{"formula": "CdInPdRu", "sg": "F-43m, #216", "xc": "PBEsol+DMFT", "calculated VBM–CBM gap [eV]": 0.00}
{"formula": "FeGeNi2", "sg": "Fm-3m, #225", "xc": "rMGGAC", "calculated VBM–CBM gap [eV]": 0.00}
{"formula": "GeLaPRu2", "sg": "I4mm, #107", "case": "(001) plane strained biaxially by +1%", "xc": "PBEsol+DMFT", "calculated VBM–CBM gap [eV]": 0.00}
{"formula": "Na2Rb2SSe", "sg": "P4mm, #99", "xc": "PBEsol", "calculated VBM–CBM gap [eV]": 1.37}
{"formula": "BiGa2O8Sb", "sg": "Cmmm, #65", "xc": "revPBE0", "calculated VBM–CBM gap [eV]": 2.37}
{"formula": "Na2SeO4 (disodium selenate)", "sg": "I-42m, #121", "xc": "r2SCAN0+SOC", "calculated VBM–CBM gap [eV]": 6.97}
{"formula": "MgZn4SeTe4", "sg": "R3m", "case": "at 4 GPa", "xc": "DD-RSH-CAM", "calculated VBM–CBM gap [eV]": 2.23}
{"formula": "TiPt2S3Se3", "sg": "Cm", "case": "on the lattice of HfPt2S3Se3", "xc": "HSE06+D3(BJ)", "calculated VBM–CBM gap [eV]": 1.01}
{"formula": "zircon-type yttrium vanadate", "observed": "band gap 3.78 eV (optical absorption)", "xc": "DD-r2SCANH", "calculated VBM–CBM gap [eV]": 5.57}
{"formula": "S2Se2Sn3Te2", "sg": "P3m1, #156", "xc": "r2SCAN", "calculated VBM–CBM gap [eV]": 0.00}
{"formula": "CdHgSe4Zn2", "sg": "P-42m, #111", "case": "in the CdHgZn2S4 lattice", "xc": "HSE06", "calculated VBM–CBM gap [eV]": 1.68}
{"formula": "S6SeTeW4", "sg": "Cm, #8", "xc": "HSE06+D3", "calculated VBM–CBM gap [eV]": 1.58}
{"formula": "Cu3Se2", "sg": "R32, #155", "case": "in the Pd3Se2 lattice", "xc": "HSE03", "calculated VBM–CBM gap [eV]": 0.00}
{"formula": "WOBr3", "sg": "C2/m", "case": "-2% uniaxial strain along [100]", "xc": "r2SCAN", "calculated VBM–CBM gap [eV]": 0.00}
{"formula": "CdLa2", "sg": "Cmcm, #63", "xc": "optB86b-vdW", "calculated VBM–CBM gap [eV]": 0.00}
{"formula": "Ba2SeTe", "sg": "P4/mmm, #123", "xc": "HSE06", "calculated VBM–CBM gap [eV]": 2.52}
{"formula": "HgZn2SeTe2", "sg": "Imm2", "case": "-0.5% uniaxial strain along [010]", "xc": "HSE06", "calculated VBM–CBM gap [eV]": 1.08}
{"formula": "InAl2P3", "sg": "P3m1", "case": "at 1 GPa", "xc": "HSE03", "calculated VBM–CBM gap [eV]": 1.74}
{"formula": "AuB2Nb2", "sg": "Cmmm, #65", "xc": "PBEsol", "calculated VBM–CBM gap [eV]": 0.00}
{"formula": "HfRhAu2", "sg": "P4/mmm", "xc": "HSE06", "calculated VBM–CBM gap [eV]": 0.00}
{"formula": "Sr4LaZn", "sg": "P4/mmm", "xc": "vdW-DF2", "calculated VBM–CBM gap [eV]": 0.00}
{"formula": "Fe2Mg3MnPt6", "sg": "Cmmm, #65", "xc": "r2SCAN+rVV10", "remark": "not the ground state", "calculated VBM–CBM gap [eV]": 0.00}
{"formula": "K2LiNaS2", "sg": "P-4m2, #115", "xc": "r2SCAN", "calculated VBM–CBM gap [eV]": 3.45}
{"formula": "InAlN2", "sg": "R-3m", "case": "at 2.5 GPa", "observed": "Al0.5In0.5N (alloy, wurtzite, P63mc): optical gap 2.56 eV (film, sputtered on sapphire, degenerate n-type 10^20-10^21 cm-3, Burstein-Moss shifted)", "xc": "DD-PBE0", "calculated VBM–CBM gap [eV]": 3.05}